Calculated properties

compound, symmetry, case, theory, remark, result, experimental value
La2PtAuGa4Al8, I4/mmm, -, DFT-PBEsol, -, stiffness matrix element C44 68.89 GPa; Poisson's ratio from the Hill-averaged bulk and shear moduli 0.259; longitudinal wave velocity of the polycrystalline aggregate 5.145 km s⁻¹; transverse sound velocity v_t of the polycrystalline aggregate 2.935 km s⁻¹; Debye temperature Θ_D from the average sound velocity 364.9 K, -
tetragonal Co₈Ti, I4/mmm, -, mBEEF, doubtful, magnetization M 1.34 μB per atom, -
orthorhombic AgAlS₂, Pna2₁, "uniaxial [001] strain of +3%, laterally clamped", r2SCAN+SOC, -, strain energy 7.030 meV atom⁻¹; applied uniaxial stress (σ > 0 for tension) 3.484 GPa, -
triclinic C₉H₅N, P1̄, (001)-plane biaxial strain: -0.75%, r2SCAN+D3(BJ), -, m_h* (harmonic average over directions) 3.900 mₑ; strain energy 0.063 meV atom⁻¹; mean in-plane stress (negative in compression) -0.124 GPa, -
monoclinic CsGaSe₃, Cc, shear strain of +3% between the [100] and [010] directions, GLLB-SC, -, calculated VBM–CBM gap 3.41 eV, "CsGaSe3 (P21/c): optical gap = 2.17 eV (at an unstated temperature, by diffuse reflectance, on a powder)"
monoclinic O₈SnTi₃, P2, [100] axis strained uniaxially by +0.75%, DFT (r2SCAN), -, CBM effective mass 1.59 mₑ, -
tetragonal AlFe₂Ti, P4/mmm, (100)-plane biaxial strain: -0.75%, vdW-DF2, -, softest optical mode frequency at q = 0 (negative if unstable) 181.6 1/cm, -
trigonal BiO₆PtTl, P312, -, TM, -, ΔE_f -0.78 eV per atom, -
CoNi3Al4, P4/mmm, -, rVV10, -, DOS near E_F (about ±0.2 eV) 0.465 states/eV per atom; spin polarization P close to the Fermi level -7.34 %; maximum local spin moment 0.651 μB, -
tetragonal Ir₂NiPt, I4̄m2, -, vdW-DF2, -, calculated VBM–CBM gap 0.00 eV, -
tetragonal Mo₃Ni₂W₃, P4mm, shear strain of +4.5% between the [001] and [110] directions, DFT (r2SCAN), -, DOS near E_F (about ±0.2 eV) 0.774 states/eV per atom; strain energy 13.59 meV atom⁻¹; tangential stress 6.671 GPa, -
Re3Al5, Cmmm, -, SevenNet-0 (machine-learned potential), doubtful: it relaxed to a cell whose proportions differ from the given one's by over 8%, mean atomic volume 14.6 Å3/atom, -